Computed values

When Ag<sub>3</sub>Au<sub>4</sub>Pd<sub>2</sub> (C2/m, No. 12) is calculated with r2SCAN+rVV10, the volume is 16.5 Å³/atom.

We ran r2SCAN+rVV10 on Be<sub>9</sub>Br<sub>2</sub>Se<sub>2</sub>Te<sub>6</sub> (Pmm2, No. 25) and found that its volume is 21.6 Å³/atom.

When Br<sub>2</sub>GdI (C2/m, No. 12) is calculated with r2SCAN+rVV10, the volume is 38.3 Å³/atom.

We ran r2SCAN+rVV10 on LiO<sub>6</sub>SbTe (R3, No. 146) and found that its volume is 10.8 Å³/atom.

When CaF<sub>3</sub>OY (P4/nmm, No. 129) is calculated with r2SCAN+rVV10, the volume is 13.2 Å³/atom.

We ran GGA-PBE on body-centered tetragonal In and found that its volume is 27.5 Å³/atom. As measured, In (I4/mmm) has a volume of 26.14 Å³/atom (diffraction).

When AcGaGe (Imma, No. 74) is calculated with GGA-PBEsol, the volume is 24.9 Å³/atom.

We ran r2SCAN+rVV10 on Ag<sub>2</sub>Se<sub>3</sub>Si (P-1, No. 2) and found that its volume is 22.5 Å³/atom.

When Be2PI (Pna21) is calculated with r²SCAN, the volume is 20.0 Å³/atom.

We ran r2SCAN+rVV10 on HfRh (Pm-3m, No. 221) (NM calculation) and found that its volume is 17.0 Å³/atom. When HfRh (Pm-3m) is measured, the volume is 16.80 Å³/atom (diffraction).

We ran r²SCAN on Ga<sub>2</sub>GeZr (I4/mmm, No. 139) and found that its volume is 17.3 Å³/atom.

We ran PBE0 on LiBiZrF8 (I-4) and found that its volume is 13.4 Å³/atom.

When C<sub>4</sub>Cs<sub>4</sub>PdPt (P-3m1, No. 164) is calculated with r2SCAN+rVV10, the volume is 28.5 Å³/atom.

We ran r²SCAN on BaCNi (Pnma, No. 62) and found that its volume is 22.0 Å³/atom.

We ran GGA-PBE on Ce<sub>3</sub>In (Pm-3m, No. 221) and found that its volume is 28.4 Å³/atom.

When CaSn3 (Pm-3m) is calculated with r2SCAN+rVV10, the volume is 26.2 Å³/atom. Experimentally, it has a volume of 26.49 Å³/atom (diffraction).